Calculated properties

InCl (Cmcm)
functional: r2SCAN+rVV10
volume: 28 Å3/atom
expt.: InCl (P213): volume 29.56 Å³/atom (diffraction)

Ba2SrMg (P4/mmm)
functional: DFT (r2SCAN)
spectral extent of optical hyperbolicity: 0.00 eV
average imaginary part of the interband relative permittivity (800–2500 nm): 25